Calculated properties

KYBe2F8 (R32); HSE06; atomic volume: 14.9 Å^3/atom
BaFeF₅ (P2₁); r²SCAN; atomic volume: 14.1 Å^3/atom; vs measured: BaFeF5 (P21/c): volume = 15.30 Å³/atom (diffraction)
TiMo2AlC2 (P63/mmc); r²SCAN; mass density: 6.67 g cm⁻³; signed distance to the hull of all other phases (positive above): 5 meV atom⁻¹; cohesive energy of the solid: 6.31 eV/atom; DOS(EF): 0.48 per eV per atom
BaZn₂In₂N₄ (C2/m); r²SCAN; net magnetization: 0.00 μB/atom
Ca₂Fe₅O₁₀ (C2/m); r2SCAN+U+rVV10; enthalpy of formation: -1.98 eV/atom
DyB₃O₆ (C2/c); r2SCAN+rVV10; atomic volume: 9.9 Å^3/atom
K₂NaSb (P6₃/mmc); PBE; mass density: 2.40 g cm⁻³; signed distance to the hull of all other phases (positive above): -18 meV atom⁻¹; cohesive energy of the solid: 1.83 eV/atom
Re₂Os₅B₄ (R3̄m); r²SCAN; atomic volume: 11.4 Å^3/atom